{"compound": "ZnGa2S2Te2", "space_group": "P1", "method": "hybrid DFT (HSE06)", "calculated widest gap in the density of states around E_F [eV]": 2.301, "calculated HOMO-LUMO gap [eV]": 2.301}
{"compound": "Rb4RhO5", "space_group": "I4, No. 79", "method": "DD-r2SCANH", "calculated widest gap in the density of states around E_F [eV]": 3.005, "calculated HOMO-LUMO gap [eV]": 3.005, "largest on-site spin moment [Bohr magnetons]": 1.355}
{"compound": "MnPdO4", "space_group": "P21/c, No. 14", "system": "neutral manganese antisite on the palladium site (MnPd), periodic cell with 36 atoms", "method": "LC-ωPBE", "remark": "doubtful", "calculated widest gap in the density of states around E_F [eV]": 6.479, "calculated HOMO-LUMO gap [eV]": 6.479}
{"compound": "Ag3In2GaSe6", "space_group": "C2, No. 5", "system": "cadmium replacing indium (CdIn) (site 1 of 3), 1-in-4 replacement", "method": "hybrid DFT (HSE06)", "remark": "doubtful: the k-mesh, or the interpolation on it, may be too coarse", "calculated widest gap in the density of states around E_F [eV]": 1.054}
{"compound": "bixbyite In2O3", "space_group": "Ia-3, No. 206", "method": "vdW-DF2", "calculated widest gap in the density of states around E_F [eV]": 1.143, "calculated HOMO-LUMO gap [eV]": 1.143, "measured": "optical gap 3.71 eV (bixbyite)"}
{"compound": "wolframite-type ScTaO4", "space_group": "P2/c", "system": "Bi substituting for Ta, 1 in 4", "method": "MN15", "calculated widest gap in the density of states around E_F [eV]": 5.851, "calculated HOMO-LUMO gap [eV]": 5.851}
{"compound": "Ga2AlBP4", "space_group": "P3m1", "method": "hybrid DFT (HSE06)", "calculated widest gap in the density of states around E_F [eV]": 1.440, "calculated HOMO-LUMO gap [eV]": 1.440}
{"compound": "LuVO4", "space_group": "C2/c, No. 15", "method": "r2SCAN+D3(BJ)-ATM", "calculated widest gap in the density of states around E_F [eV]": 2.943, "calculated HOMO-LUMO gap [eV]": 2.943, "measured": "LuVO4 (I41/amd): band gap 3.87 eV (luminescence excitation spectra)"}
{"compound": "Sn2TiO4", "space_group": "P42/mbc, No. 135", "system": "magnesium replacing tin (MgSn), 1-in-8 replacement", "method": "HSEsol", "calculated widest gap in the density of states around E_F [eV]": 2.005, "calculated HOMO-LUMO gap [eV]": 2.005, "measured": "Sn2TiO4 (P42/mbc): optical gap 1.5 eV (roughly, the onset of the photovoltage, at an unstated temperature, by surface photovoltage spectroscopy, on a powder)"}
{"compound": "K2AuMnBr6", "space_group": "P-1, No. 2", "system": "cesium replacing potassium (CsK), 1-in-6 replacement", "method": "hybrid DFT (HSE06)", "remark": "doubtful", "calculated widest gap in the density of states around E_F [eV]": 1.785}
{"compound": "IrAlF6", "space_group": "R-3, No. 148", "method": "HISS", "calculated widest gap in the density of states around E_F [eV]": 5.797, "calculated HOMO-LUMO gap [eV]": 5.797}
{"compound": "PbCd3Se2Te2", "space_group": "Pm, No. 6", "system": "neutral vacant cadmium site (VCd) (site 1 of 3), periodic cell with 32 atoms", "method": "hybrid DFT (HSE06)", "calculated widest gap in the density of states around E_F [eV]": 1.194, "calculated HOMO-LUMO gap [eV]": 1.194}